First-principles data

| crystal | space group | case | functional | remark | result | expt. |
|---|---|---|---|---|---|---|
| MgAg$_{2}$InF$_{7}$ | Imma, no. 74 | - | DD-r2SCANH | - | theoretical widest gap in the density of states around E$_{F}$ 6.043 eV; theoretical E$_{LUMO}$ − E$_{HOMO}$ 6.043 eV | - |
| Mn | Cmcm | (001) surface, 13.1 Å film | BEEF-vdW | doubtful | E$_{vac}$ − E$_{F}$ 4.97 eV | Mn (I-43m): work function = 3.83 eV (average of many determinations) |
| HfZrSnSe$_{6}$ | - | Bi atom occupying a Zr lattice site in a sheet, sublattice concentration 1/4 | HSE | - | theoretical widest gap in the density of states around E$_{F}$ 0.796 eV; theoretical E$_{LUMO}$ − E$_{HOMO}$ 0.000 eV | - |
| Al2O3 | C2/c | (010) surface, 8.6 Å film | GGA-PBEsol | - | specific surface energy 1.67 J/m² | Al2O3 (phase not stated): mean surface energy = 0.905 J/m² (polycrystal) |
| KNaLiLaI6 | R3 | - | MACE-MPA-0 (machine-learned potential) | - | compression modulus 13 GPa | - |
| Ag$_{3}$BiO$_{4}$ | P$\bar{4}$3n, no. 218 | - | GGA-PBEsol | - | compression modulus 122 GPa | - |
| Sb$_{4}$As$_{2}$Te$_{3}$Se | Cm, no. 8 | - | HSE06+D3(BJ) | - | theoretical E$_{g}$ 0.00 eV | - |
| ordered Sn$_{0.4}$Ge$_{0.6}$ | C2, no. 5 | In atom occupying a Sn lattice site (next to 2 Ge and 2 Sn), sublattice concentration 1/12 | r²SCAN | - | lattice parameter a 13.46 Å; lattice parameter b 6.041 Å; c-axis lattice parameter 9.520 Å; mean dopant-site bond length (CN = 4) 2.704 Å; per-atom volume change ΔV/V$_{0}$ -0.087 % | - |
| YPd$_{5}$Al$_{2}$(1 0 0) slab | I4/mmm, no. 139 | slab thickness = 6.1 Å | GGA-PBEsol | - | E$_{vac}$ − E$_{F}$ 4.23 eV | - |
| ZnO(11$\bar{2}$0) slab | R3m, no. 160 | slab thickness = 8.1 Å | r2SCAN+D3(BJ)-ATM | - | conduction band minimum below the vacuum level 4.41 eV | ZnO (P63mc): electron affinity = 4.38 eV ((11-20) face) |
| FrSnAs | P63mc | (10-10) surface, 3.7 Å film | r²SCAN | - | specific surface energy 0.35 J/m² | - |
| ordered Y$_{2}$Se$_{2.5}$Te$_{0.5}$ | C2/m, no. 12 | neutral missing Se atom (site 2 of 3), 30-atom supercell | HSE | - | theoretical widest gap in the density of states around E$_{F}$ 1.317 eV; theoretical E$_{LUMO}$ − E$_{HOMO}$ 0.000 eV | - |
| RhNi$_{4}$ | I4/mmm, no. 139 | - | r²SCAN | doubtful | average volume per atom 11.3 Å³ per atom | - |
| Sn$_{2}$Si$_{4}$C$_{5}$Ge | P2, no. 3 | neutral C on the Ge site, 48-atom supercell, elemental reference states | r2SCAN+D3(BJ)-ATM | - | E$_{form}$ -1.98 eV | - |
| Ti$_{2}$Co$_{2}$Cu(1 0 0) slab | P4/mbm, no. 127 | slab thickness = 6.7 Å | GGA-PBEsol | - | specific surface energy 2.43 J/m² | - |
| Be$_{3}$CdZn$_{2}$Te$_{6}$ | P3m1, no. 156 | Cl atom occupying a Te lattice site (site 2 of 6), sublattice concentration 1/24 | r2SCAN+rVV10 | doubtful: the moment doesn't fit the electron count, so bands are partly filled on this k-mesh | theoretical widest gap in the density of states around E$_{F}$ 0.630 eV; theoretical E$_{LUMO}$ − E$_{HOMO}$ 0.000 eV | - |